Hf2CN in Fd-3m by PET-OMat-S (machine-learned potential) => ΔHf -1.5 eV atom⁻¹
Li4Mn5Ni3O16 in Cm by PBE+U => unit-cell edge length a 10.14 Å, cell parameter along the b axis 5.751 Å, c lattice constant 9.370 Å, lattice parameter β (conventional cell) 92.10 degrees
trigonal GaBP₂ in P3m1, trigonal by DFT (PBEsol) => unit-cell edge length a 3.489 Å, c lattice constant 11.82 Å, calculated density 3.799 g/cm³, mean nearest-neighbour (NN) spacing 2.095 Å
GeSc2Te4, sheet by DFT-LDA => direction-averaged hole mass mh (harmonic mean) 0.251 m_e
tetragonal Ba₃SrZr₂Nb₂O₁₂ in I4mm, tetragonal by DFT (PBE) (remark: doubtful: it includes the strain energy of another functional's geometry) => ΔHf -3.2 eV atom⁻¹
tetragonal Sr₂MgMoO₆ in I4/m, tetragonal by DFT (PBEsol) => calculated direct band gap 2.257 eV [experiment: band gap 2.7 eV (powder, diffuse reflectance)]
hexagonal HfN in P6₃mc, hexagonal by DFT (PBE) => ΔHf -1.3 eV atom⁻¹ [experiment: HfN (Fm-3m): formation enthalpy -373.6 kJ/mol (298 K, Kubaschewski thermochemical tables)]
hexagonal BaAgAs in P6₃/mmc, hexagonal by PBE+D3(BJ) => cell volume per atom 27 Å3/atom [experiment: volume 27.32 Å³/atom (diffraction)]